- amorphous InGaZnO₄, O atom (of a hydroxyl; neighbours Ga at 1.86 Å (which has 5 O), In at 2.17 Å (6 O); H at 1.035 Å; 1.03 Å from the defect) at interstitial H (charge +1; as a hydroxyl; nearest metals Ga at 2.3 Å, Zn at 2.6 Å, In at 2.8 Å, In at 2.9 Å and In at 3.0 Å): r2SCAN with a full core hole (remark: such values missed their lab check; a learned potential made the glass; includes a lasting rearrangement of the glass) O K-edge onset energy relative to that of the same atom in the defect-free cell 1.07 eV, change in oxygen K-edge X-ray absorption centroid energy from that of the same atom without the defect 0.97 eV
- aqueous oxidation of the Si-Si bond of Si(OSiH3)3-SiH3 (a cluster model of silicon under its native oxide) by peracetic acid, 3 further explicit waters, etchant at 1 mol/L, multistep oxidation: PBE0-D3(BJ)/SMD//B3LYP-D4 (remark: this method missed its lab check; in ωB97M-V/SMD it lies below a neighboring minimum, so is no barrier from that side) ΔG_TS1 referenced to the separate reactants (Si–O bond making and H transfer, T = 25 °C) 73.7 kJ mol⁻¹
- wurtzite GaN with Y on 8.33% of the cation sites, (0001) film at +1% biaxial strain, one quasi-random Ga44Y4N48 cell, single domain: r2SCAN+rVV10 (remark: not checked against measurements) stiffness coefficient C11 308 GPa, stiffness coefficient C12 124 GPa, stiffness coefficient C13 104 GPa, stiffness coefficient C33 317 GPa, stiffness coefficient C44 89 GPa
- lanthanum and tantalum co-doped ZrO₂, monoclinic P21/c polymorph, 6.25% and 6.25% of cation sites respectively, clamped to the polar phase's (001) plane at 0% biaxial strain, in its own lowest orientation, one quasi-random Zr28La2Ta2O64 cell: r²SCAN (remark: not checked against measurements) mean strain-clamped static permittivity, electronic plus ionic 21.8, zero-frequency out-of-plane permittivity, strain-clamped, with the long axis along the film normal and an in-plane twofold axis 17.8, ε_∞ (mean) 4.90, minimum principal value of the static relative permittivity tensor at fixed strain 17.5, ε_2^S (static, ε_1^S ≤ ε_2^S ≤ ε_3^S, principal values) 23.7, maximum principal static dielectric constant, strain-clamped 24.3
- In-doped wurtzite GaN with In on 25% of cation sites, stress-free, one quasi-random Ga36In12N48 cell: PBEsol (remark: not checked against measurements) open-circuit longitudinal sound velocity along the c axis 7.22 km s⁻¹
- electron-induced ion-pair dissociation of gaseous Si(SiH₃)Cl₃ into SiH₃⁺ and SiCl₃⁻: PBE0-D3(BJ)//ωB97X-D3(BJ) (remark: not checked against measurements) thermochemical reaction threshold ΔE(0 K) 8.63 eV
- hydrogen-passivated (2×1) reconstruction of the germanium (001) surface, outside the reaction site, reaction Cl* + H* → HCl(g) (recombinative desorption) at the two atoms of one dimer (Ge-Cl and Ge-H), 2.56 nm² cell: HSE06-D3(BJ)//r2SCAN+rVV10 with a ωB97M-V cluster correction (remark: r2SCAN+rVV10 missed its lab check on barriers; a lower path may exist; no saddle was found) E_act 2.16 eV
- hydrogenated amorphous silicon carbon nitride (SiCN:H) with 39 at.% H (model composition Si₃₆N₂₂C₂₈H₅₄), reaction Si-N + HBr → Si-Br + H-N of one molecule with one Si-N bond, at one 1.77 Å bond picked as typical, with the attacked Si bonded to 1 N and 3 C, and the leaving N to 3 Si at angles of 113° and 119° to the bond, in the product: r2SCAN+rVV10 (remark: the glass is a bond-switching model) partial charge of the attacked silicon from Bader analysis 2.65 e, net Bader charge on the departing N -2.01 e, net Bader charge on the reacting molecule's Br -0.68 e, Bader charge of the transferred hydrogen 0.44 e
- otherwise H-covered Si(001)-2×1, with its top three layers of Ge, reaction Cl* + H* → HCl(g) (recombinative desorption; both atoms leave one Ge atom) with both atoms from the first of two neighbouring top atoms that aren't dimerised (GeH-Cl and GeH-H), 2.36 nm² cell: transition-state theory on HSE06-D3(BJ)//r2SCAN+rVV10 (remark: r2SCAN+rVV10 missed its lab check on barriers) log k (base 10, s⁻¹), 400 °C -0.2, log k (base 10, s⁻¹), 600 °C 3.1, log k (base 10, s⁻¹), 800 °C 5.1, log k (base 10, s⁻¹), 1000 °C 6.5
- an isolated pair of neutral H and Bi atoms, lowest electronic state found, the interaction energy over the bare nuclei's repulsion: scalar-relativistic r2SCAN (remark: not checked against measurements) screening function Φ(R = 0.07 Å) 0.520, screening function Φ(R = 0.1 Å) 0.423, screening function Φ(R = 0.125 Å) 0.360, screening function Φ(R = 0.15 Å) 0.308, screening function Φ(R = 0.2 Å) 0.229, screening function Φ(R = 0.25 Å) 0.178
- 1,3-cyclohexadiene dissociation (C6H8* → cyclo-CH₂CHCHCHCHCH* + H*) on Ru(101̄1), chd: 1,3-cyclohexadiene: optB88-vdW//rev-vdW-DF2 (remark: not checked against measurements) reaction energy for separately adsorbed reactants and products -0.68 eV
- freestanding (110)-oriented monoclinic ZrO₂ (P21/c) thin film with a thickness of 8 cation layers, with 3 HF taken up on each face per 39 Å² cell: r2SCAN+rVV10 (remark: not checked against measurements; sensitive to the arrangement of H) absolute vacuum-level difference between the two surfaces 0.00 eV, Δ(E_vac − E_VBM) relative to the bare film (bulk VBM, mean of the two faces) 1.93 eV
- a-In–Ga–Zn–O with cation ratio In:Ga:Zn = 1:4:1, O atom (bonded to 1 In and 2 Ga; 3.12 Å from the defect) at interstitial H (charge +1; as a hydroxyl; nearest metals Ga at 2.5 Å, Zn at 2.5 Å, In at 3.0 Å, Ga at 3.4 Å and In at 3.4 Å): HSE06 on r2SCAN geometries (remark: such values missed their lab check; a learned potential made the glass) electric quadrupole coupling constant C_Q of the O-17 nucleus 5.65 MHz
- single gas-phase pair of neutral Ti and Cu atoms, lowest electronic state found, classical scattering by the repulsive part of the potential, by centre-of-mass energy: scalar-relativistic CCSD(T) (remark: not checked against measurements; less sure, as one determinant describes the pair poorly) transport cross section at 100 eV 3.20 Å², transport cross section at 300 eV 1.93 Å², transport cross section at 1000 eV 1.03 Å², transport cross section at 3000 eV 0.532 Å²
- aqueous oxidation of the Ge-Si bond of Ge(SiH3)(OH)2-SiH3 (a cluster model of SiGe) by peracetic acid with HF, 3 further explicit waters, etchant at 1 mol/L, its parts already together, an alternative to the lowest path found, multistep oxidation: PBE0-D3(BJ)/SMD//B3LYP-D4 (remark: this method missed its lab check; ωB97M-V's barriers for Ge and SiGe are far above those from measured etch rates) Δ‡G at 25 °C (greatest increase from the reactants or any preceding local minimum) 71.7 kJ mol⁻¹
- the gas-phase dissociative electron attachment e⁻ + MoOCl(OMe) → MoO(OMe)⁻ + Cl: r2SCAN-D4//ωB97X-D3(BJ) (remark: not checked against measurements) thermochemical reaction threshold ΔE(0 K) 3.63 eV
- amorphous In-Zn oxide (In:Zn = 1:1), O atom (bonded to 4 Zn; 2.82 Å from the defect) at an O vacancy (charge 0; the missing O was bonded to 1 In and 3 Zn; nearest metals Zn at 1.5 Å, Zn at 1.7 Å, Zn at 1.7 Å, Zn at 2.7 Å and In at 3.0 Å): r²SCAN (remark: not checked against measurements; a learned potential made the glass; it may ionize in a larger cell; includes a lasting rearrangement of the glass; with the core hole its sign may differ) O 1s binding energy shift without final-state effects, relative to the O average in the defect-free film 0.14 eV, initial-state contribution to the O 1s binding energy shift, referenced to the same atom with no defect present 0.13 eV
- PtSi in No. 62, freestanding 1.03-nm-diameter nanowire oriented along the [010] direction, 20 atoms per repeat, as Pt10Si10, 300 K, current along the wire, by projection on atomic spheres: r²SCAN proportion of the total ballistic conductance G_bal on atoms with reduced coordination 70.0 %
- aqueous conversion of [TaO(OH)₃(H₂O)₂] and C₅H₂F₆O₂ into [Ta(C₅HF₆O₂)(OH)₄] with elimination of 2 H₂O, ligand, in any protonation state: hexafluoroacetylacetonate: LC-ωPBE-D3(BJ)/SMD//B3LYP-D4 with no outer waters (remark: not checked against measurements, and ωB97M-V/SMD's mean absolute error on binding constants is 8.1 log units) log_10 K (25 °C) 9.8
- rearranged bare β-Ga₂O₃(010) after hydrogen adsorption to a coverage of 10.2 nm⁻², 1.37 nm² cell: HSE06//r2SCAN+rVV10 (remark: a rebuilt layer, which a real surface needn't reach) highest occupied energy level in the top half of the slab with respect to vacuum -7.47 eV, E_CBM − E_vac for the slab's top half -2.17 eV
- Si(100)-(2×1) slab with one NH₂ at the same end of every dimer in a row and one H at the opposite end, Al atom (bonded to 2 C and Cl, and to N of the surface) of intact adsorbed AlMe2Cl, coverage 0.85 per nm²: r2SCAN ΔSCF on r2SCAN+rVV10 geometries (remark: not checked against measurements) Al 2p3/2 core-level shift with respect to Al bound to 2 C and Cl in gaseous dimethylaluminum chloride -3.10 eV, initial-state part of the Al 2p3/2 shift (relative to Al bonded to 2 C and Cl in gaseous AlMe2Cl) -1.56 eV, final-state (screening) part of the Al 2p3/2 shift (relative to Al bonded to 2 C and Cl in gaseous AlMe2Cl) -1.54 eV
- the gas-phase dissociative ionization e⁻ + InMe(NH2) → InMe⁺ + NH2 + 2 e⁻: CCSD(T)//ωB97X-D3(BJ) (remark: not checked against measurements) thermochemical reaction threshold ΔE(0 K) 9.01 eV
- TlCu2Te2 in I4/mmm: r²SCAN lattice parameter a 4.013 Å, unit-cell parameter c 15.523 Å; vs observed: c = 15.21 Å (single crystal, single-crystal X-ray diffraction)
- β-Si₃N₄(0001) at a coverage of 6.0 F nm⁻² plus 6.0 NH nm⁻², top Si atom (originally bonded to 3 N and 1 F) carrying 1 acac (the surface has 1 F fewer), 1.50 nm² cell: r2SCAN+rVV10 net Bader charge on the Si atom 3.25 e, total ligand charge from Bader analysis -0.83 e, distance the Si atom is displaced outwards 0.01 Å, shortest Si-surface bond distance, d_min 1.69 Å, number of bonds anchoring the silicon atom to the surface that remain 3